Computed values

When CoAsTe (P213) is calculated with r²SCAN+rVV10 (remark: the crystal is unstable), the energy released on O<sub>2</sub> uptake is 5.09 eV per molecule.
When FeRe2O8 (C2/m) is calculated with r²SCAN+U, the density is 4.48 g/cm3 and the E<sub>hull</sub> (compound itself excluded from the hull) is 13 meV atom⁻¹.
When AlCrO<sub>2</sub>(OH)<sub>2</sub> (Pc, monoclinic) is calculated with DFT (PBE), the density is 3.56 g/cm3, the E<sub>hull</sub> (compound itself excluded from the hull) is 11 meV atom⁻¹ and the cohesive energy is 5.02 eV/atom.
We ran diffusion Monte Carlo on cohesion (with LDA's fixed nodes, against r²SCAN) on Be<sub>2</sub>PN<sub>3</sub> (Cmc2<sub>1</sub>, orthorhombic) and found that its DMC correction to the cohesive energy is -0.12 eV/atom.
When double perovskite barium iron molybdate is calculated with DFT (r2SCAN), the E<sub>form</sub> is -2.6 eV/atom.
When inverse spinel NiMn<sub>2</sub>O<sub>4</sub> (Imma, orthorhombic) is calculated with r²SCAN+U, the cell volume per atom is 11 A^3/atom. In the lab, NiMn2O4 (Fd-3m) shows a volume of 10.77 Å³/atom (diffraction).
We ran r²SCAN+rVV10 on Li<sub>6</sub>GeCN<sub>2</sub> (Imm2, orthorhombic) and found that its net magnetic moment μ is 0.0 Bohr magnetons per atom.
We ran DFT (PBE) on NpCu<sub>2</sub>Ge<sub>2</sub> (I4/mmm, tetragonal) and found that its net magnetic moment μ is 0.0 Bohr magnetons per atom.
We ran DFT (r2SCAN) on Hg<sub>2</sub>In<sub>4</sub>Bi<sub>3</sub> (R-3m, rhombohedral) and found that its net magnetic moment μ is 0.0 Bohr magnetons per atom.
We ran r²SCAN+rVV10 on Pb<sub>6</sub>LaO<sub>7</sub>Br (Cmcm, orthorhombic) and found that its net magnetic moment μ is 0.0 Bohr magnetons per atom.
When BaGe<sub>6</sub> (R-3c, rhombohedral) (compare: mixture) is calculated with RPBE against the same mixture, the RPBE formation energy with respect to the mixture of competing phases is 119 meV atom⁻¹.
When NiRuOF7 (C2/m) is calculated with r²SCAN+U, the cell volume per atom is 14 A^3/atom.
When MgSO4 (I-4) is calculated with hybrid DFT (HSE06), the theoretical smallest valence-to-conduction band separation at the same k-point is 7.38 eV, the density is 1.88 g/cm3 and the E<sub>hull</sub> (compound itself excluded from the hull) is 13 meV atom⁻¹. Measurements on MgSO4 (orthorhombic) find a density of 2.93 g/cm³.
When MnPd<sub>2</sub>F<sub>7</sub> (P2<sub>1</sub>, monoclinic) is calculated with r²SCAN+U, the net magnetic moment μ is 0.0 Bohr magnetons per atom.
When Sr<sub>3</sub>P<sub>2</sub> (Pnma, orthorhombic) is calculated with hybrid DFT (HSE06), the theoretical energy gap is 1.3 eV.
We ran DFT (r2SCAN) on Ce2MgSn2 (P4/mbm) and found that its density is 6.20 g/cm3 and its cohesive energy is 3.90 eV/atom.
When Ta<sub>3</sub>Co (Fm-3m, cubic) is calculated with DFT (PBE), the cell volume per atom is 16 A^3/atom.
We ran DFT (r2SCAN) on Tl<sub>3</sub>MnFeS<sub>4</sub> (Cmm2, orthorhombic) and found that its density is 6.03 g/cm3, its E<sub>hull</sub> (compound itself excluded from the hull) is 54 meV atom⁻¹ and its cohesive energy is 3.48 eV/atom.
When Cs<sub>2</sub>CdBr<sub>2</sub>Cl<sub>2</sub> (I4/mmm, tetragonal) is calculated with DFT (r2SCAN), the r2SCAN high-frequency relative permittivity is 2.96.
When Rb<sub>2</sub>PtH<sub>4</sub> (I4/mmm, tetragonal) is calculated with DFT (r2SCAN), the net magnetic moment μ is 0.0 Bohr magnetons per atom.
We ran DFT (r2SCAN) on MnCr2N2 (I4/mmm) and found that its cell volume per atom is 10 A^3/atom.
When CsLiIn (I-42m, tetragonal) is calculated with r²SCAN with spin-orbit coupling, the r²SCAN conduction-band-edge Rashba constant is 0.18 eV Å, the proportion of conduction band edge spin polarization along one axis, r2SCAN meta-GGA is 52 %, the overall single-axis fraction of the CBM spin texture (r2SCAN) is 50 % and the valley splitting energy at the top of the valence band with the r2SCAN meta-GGA is 0.000 meV.
We ran r²SCAN+U+rVV10 on Tl2CoVCl6 (Pc) and found that its E<sub>form</sub> is -1.3 eV/atom.
We ran hybrid DFT (HSE06) on Pb<sub>2</sub>Cl<sub>3</sub>F (Cmmm, orthorhombic) and found that its E<sub>form</sub> is -1.5 eV/atom.